MS2 gives KH [Fm-3m] a V/N of 22.6 Å^3/atom. As measured, it has a volume of 23.15 Å³/atom (diffraction).
HSE06+D3 predicts that Ce1 Sn3 [Pm-3m] has a Ce spin moment of 0.99 μ_B.
r2SCAN predicts that Cs<sub>2</sub>SO<sub>4</sub> (caesium sulfate) [Pnma] (remark: the highest of several in any direction) has a wavenumber of the LO mode at the zone centre of 1152 cm^-1.
LAK predicts that C6 Cr23 [Fm-3m] has a formation energy per atom of 0.21 eV per atom. Experimentally, C6 Cr23 (Fm-3m) has a formation enthalpy of -328.44 kJ/mol (298 K).
BEEF-vdW gives α-LFP a lattice parameter a of 10.491 angstrom, a lattice parameter b of 6.056 angstrom and a c lattice constant of 4.741 angstrom. In experiments on LiFePO4 (Pnma), a = 10.324, b = 6.004, c = 4.694 Å (olivine, powder, Pnma setting, X-ray diffraction, on the paper's own axes).
revTPSS gives Mn3Ta2O8 [I41/a] a V/N of 11.9 Å^3/atom. When Mn3Ta2O8 (I41/a) is measured, the volume is 11.81 Å³/atom (100 K, diffraction).
rVV10 predicts that berthierite (FeSb<sub>2</sub>S<sub>4</sub>) has a lattice parameter a of 11.408 angstrom, a lattice parameter b of 3.685 angstrom and a c lattice constant of 13.881 angstrom. When it is measured, a = 11.385, b = 3.765, c = 14.147 Å (orthorhombic berthierite, Pnma setting, powder XRD, on the paper's own axes).
G0W0 from r2SCAN, plus r2SCAN's shift by spin-orbit coupling predicts that Bi3 Cs1 Se5 [Pnma] (geometry optimized at the r²SCAN+rVV10 level) has a calculated minimum vertical gap between the valence and conduction bands of 1.21 eV.